Calculated properties

HfSTe [P-3m1], point defect Sb_Te, 1 in every 8 substituted by r2SCAN+D3(BJ) -> density of states within about 0.4 eV of the Fermi level 0.255 states/eV per atom
BaZnSn [Cmcm] by PBEsol -> density of states within about 0.4 eV of the Fermi level 0.406 states/eV per atom
Ti3Ta2NbGeSi2 [Amm2] by PBEsol -> density of states within about 0.4 eV of the Fermi level 0.776 states/eV per atom, shear modulus (Hill average) 91.55 GPa, Young's modulus (Hill average) 235.6 GPa, highest zone-centre vibration of the computed cell 424.7 cm⁻¹, energy of mixing from Ti3Nb3GeSi2 and Ti3Ta3GeSi2 in the P-62m structure -0.168 meV/atom, Poisson's ratio (Hill average) 0.287
Pd3AgZn [C2/m], neutral Ag vacancy, 30-atom cell by HSE06 -> density of states within about 0.4 eV of the Fermi level 0.250 states/eV per atom
CuTi2Sb3 [P-4m2], Ge substituting for Sb (5-fold site), 1 in 12 by vdW-DF2 -> density of states within about 0.4 eV of the Fermi level 0.726 states/eV per atom
Pt8Sb [I4/mmm] by HSE06 -> density of states within about 0.4 eV of the Fermi level 0.741 states/eV per atom
Ba3Pt4Sn4 [I-43m] by optB88-vdW -> density of states within about 0.4 eV of the Fermi level 0.622 states/eV per atom
MoN [P63/mmc], point defect Lu_Mo (site 1 of 2), 1 in every 16 substituted by SCAN -> density of states within about 0.4 eV of the Fermi level 0.379 states/eV per atom
ZnLaC [C2/m], point defect Ga_Zn, 1 in every 8 substituted by PBEsol -> density of states within about 0.4 eV of the Fermi level 0.643 states/eV per atom
Ta4AlC3 [P63/mmc], Au substituting for Al, 25% Au by r2SCAN+SOC -> density of states within about 0.4 eV of the Fermi level 0.311 states/eV per atom
Hf4S5Se2Te [Cm], point defect Br_S (site 2 of 5), 1 in every 20 substituted by MS-PBEl -> density of states within about 0.4 eV of the Fermi level 0.228 states/eV per atom
Al4Ag2MoNb [Pmm2], point defect V_Al^× (site 1 of 4), cell size N_atoms = 32 by PBEsol -> density of states within about 0.4 eV of the Fermi level 0.746 states/eV per atom
NiPt5Co4 [P4/mmm] by HSE06 -> density of states within about 0.4 eV of the Fermi level 0.415 states/eV per atom, spin polarisation near the Fermi level -46.68 %, largest spin moment on one atom 2.397 μB
PtIr3Zr2Si4 [P-4m2] by HSE06 -> density of states within about 0.4 eV of the Fermi level 0.277 states/eV per atom
ZrTaC [P2/m] by PBEsol -> density of states within about 0.4 eV of the Fermi level 0.669 states/eV per atom, energy of mixing from Zr2C and Ta2C in the P-3m1 structure 41.23 meV/atom
GaIn4Hf2 [P4/mbm] by revTPSS -> density of states within about 0.4 eV of the Fermi level 0.467 states/eV per atom
Mn2TiSb [Fm-3m] by BEEF-vdW (remark: doubtful) -> density of states within about 0.4 eV of the Fermi level 0.829 states/eV per atom, spin polarisation near the Fermi level -39.56 %, largest spin moment on one atom 2.953 μB
ZnSc3O [Pm-3m] by LDA -> density of states within about 0.4 eV of the Fermi level 0.520 states/eV per atom
B2 RuSi, point defect Ca_Ru, 1 in every 16 substituted by r²SCAN -> density of states within about 0.4 eV of the Fermi level 0.227 states/eV per atom
AlOsO4 [P21/c] by WC -> density of states within about 0.4 eV of the Fermi level 0.525 states/eV per atom, spin polarisation near the Fermi level -19.11 %, largest spin moment on one atom 0.464 μB
Cu5Co2 [R-3m], point defect Ga_Co, x_Ga = 12.5% by PBEsol -> density of states within about 0.4 eV of the Fermi level 0.603 states/eV per atom, spin polarisation near the Fermi level -38.89 %, net spin moment of the cell 10.04 μB, largest spin moment on one atom 1.546 μB
Cu2Hf [P6/mmm], point defect Ag_Cu, 1 in every 24 substituted by HISS -> density of states within about 0.4 eV of the Fermi level 0.385 states/eV per atom
RuTiSr2O6 [P4/mmm] by HSE12s (remark: doubtful: a missing or small moment may come from starting with too little spin, or none) -> density of states within about 0.4 eV of the Fermi level 0.179 states/eV per atom
Al2CuSe4 [P-42m] by LDA -> density of states within about 0.4 eV of the Fermi level 0.466 states/eV per atom
Mn2W [Fd-3m], point defect W_Mn^×, cell size N_atoms = 24 by LAK -> density of states within about 0.4 eV of the Fermi level 1.130 states/eV per atom
Mn5Fe [P1] by r2SCAN+rVV10 -> density of states within about 0.4 eV of the Fermi level 1.252 states/eV per atom
GaCo2Hf [Fm-3m], point defect Co_Ga^×, cell size N_atoms = 32 by HSE06 -> density of states within about 0.4 eV of the Fermi level 0.492 states/eV per atom, spin polarisation near the Fermi level -17.49 %, net spin moment of the cell 18.84 μB, largest spin moment on one atom 2.252 μB
CuIrMg2O6 [R3], point defect Ni_Cu, 1 in every 4 substituted by PBEsol -> density of states within about 0.4 eV of the Fermi level 0.558 states/eV per atom, spin polarisation near the Fermi level -1.58 %, net spin moment of the cell 0.606 μB, largest spin moment on one atom 0.186 μB
Pb2AuPt5La8 [Fmm2] by PBEsol -> density of states within about 0.4 eV of the Fermi level 0.737 states/eV per atom, energy of mixing from La4Au3Pb and La4Pt3Pb in the Pmm2 structure 5.268 meV/atom
Co3FeY2Si4 [P-4m2] by LDA -> density of states within about 0.4 eV of the Fermi level 0.622 states/eV per atom
W3Nb4C3N4 [P3m1], point defect As_N (site 4 of 4), x_As = 8.33% by PBEsol -> density of states within about 0.4 eV of the Fermi level 0.209 states/eV per atom
B1 CrN by HSE06 (remark: not the ground state) -> density of states within about 0.4 eV of the Fermi level 0.043 states/eV per atom, spin polarisation near the Fermi level 84.37 %, largest spin moment on one atom 2.680 μB [measured: ordered moment = 2.4 μB (for Cr, in the orthorhombic phase below the Néel point, by neutron diffraction)]